{"formula": "CdZrN₂", "sg": "I4₁/amd", "xc": "PBEsol", "atomic volume [Å³ per atom]": 13}
{"formula": "Ca₂TeF₂", "sg": "P3̄m1", "case": "under biaxial strain of -1.5% in the (112̄0) plane, other dimensions fixed", "xc": "LDA", "ΔE vs. the undeformed cell [meV atom⁻¹]": 4.535, "mean in-plane stress σ_∥ (positive = tensile) [GPa]": -2.517}
{"formula": "YTaO4", "sg": "Cmc21", "case": "-1.5% uniaxial strain along [001]", "measured": "unstrained YTaO4 (C2/c): band gap 5.0 eV (transmittance)", "xc": "HSE06", "calculated minimum direct band gap [eV]": 5.311}
{"formula": "Sc₃CoIn₂", "sg": "P4/mmm", "case": "at a pressure of 15 GPa", "xc": "PBEsol+SOC", "total magnetic moment per atom [μB per atom]": 0.0}
{"formula": "Li₂CaMgF₆", "sg": "R3", "xc": "vdW-DF", "electron band mass [m₀]": 0.62}
{"formula": "Y₆IrO₁₂", "sg": "R3̄", "case": "[0001] axis strained by +4.5%, remaining dimensions unchanged", "xc": "PBEsol", "total magnetic moment per atom [μB per atom]": 0.2}
{"formula": "In₂Al₃As₃Sb₂", "sg": "Imm2", "xc": "r2SCAN", "a-axis length [Å]": 4.264, "b lattice parameter [Å]": 4.266, "c [Å]": 30.24, "crystallographic density D_x [g/cm³]": 4.703, "average nearest-neighbor distance ⟨d_NN⟩ [Å]": 2.576}
{"formula": "Hf₅WZn₂", "sg": "I4/mmm", "xc": "r2SCAN+SOC", "calculated E_gap [eV]": 0.0}